Simulation summary

1. Pd5Sn (space group Pmmn): DFT (PBEsol) (remark: without LO-TO splitting) maximum zone-center phonon frequency (no LO-TO splitting) 213 cm⁻¹
2. Li2CdSiS3Te (space group Cm, No. 8): HSE06 hybrid DFT mass per unit volume 3.458 g/cc, average nearest-neighbour interatomic distance 2.304 Å, unit cell dimension a 8.125 Å, unit-cell edge length b 7.904 Å, lattice parameter c 6.853 Å, conventional-cell β 124.4 degrees
3. Zn7S3Se4 (space group Imm2), +0.5% biaxial strain in the (001) plane: r2SCAN meta-GGA unit cell dimension a 3.942 Å, unit-cell edge length b 27.64 Å, lattice parameter c 5.500 Å, mass per unit volume 4.820 g/cc, average nearest-neighbour interatomic distance 2.382 Å, shortest Se–neighbor distance in the first coordination shell 2.431 Å
4. TiCo2Si6 (space group P-3m1), -3% biaxial strain in the (11-20) plane: DFT (PBEsol) average volume per atom 13.4 A^3/atom
5. PbMgSe2 (space group Pmmn, No. 59): DFT-LDA calculated band-gap energy 0.80 eV
6. YPd5Al4 (space group P4/mmm, No. 123), +1.5% uniaxial strain along [100]: r²SCAN+SOC average volume per atom 15.5 A^3/atom
7. Bi6O8Te (space group R-3, No. 148): evGW0@r²SCAN calculated min. direct gap 2.935 eV, median of the optical transition energies 5.686 eV
8. MgCd4O5 (space group I4/m, No. 87): r2SCAN meta-GGA calculated min. direct gap 1.641 eV
9. KAg3ZnC6N6 (space group P312, No. 149): DSH calculated min. direct gap 5.824 eV
10. HfPdNiAl (space group P-3m1, No. 164): PBEsol+DMFT largest persistent d-electron local moment in the paramagnet 0.024 Bohr magnetons, max. instantaneous d moment 1.023 Bohr magnetons, quasiparticle mass enhancement factor m*/m_b 1.050
11. MgNa2SnS4 (space group P-42m, No. 111): r2SCAN meta-GGA (remark: doubtful: two programs disagree under PBEsol) direction-averaged hole mass m_h (harmonic mean) 1.501 m0
12. MgCd2HgS4 (space group P3m1): PBEsol+D3 calculated band-gap energy 1.04 eV
13. Ga2TeSe (space group P-3m1), at 8 GPa: MS2 calculated min. direct gap 0.908 eV [measured: GaTe0.5Se0.5 (alloy, monoclinic, C2/m): band gap 1.8 eV (nanostructure, photoluminescence)]
14. Rb3MnO4 (space group I-42m, No. 121): r2SCAN meta-GGA average volume per atom 20.8 A^3/atom
15. Sc4Te3Se (space group Pm-3m, No. 221), Imma order with 50% unlike pairs: DFT (PBEsol) (remark: doubtful: two programs disagree under PBEsol) energy relative to the ordered Cmmm structure 47.16 meV per atom
16. CoCuIn (space group I4mm, No. 107), at 8 GPa: optB88-vdW average volume per atom 13.6 A^3/atom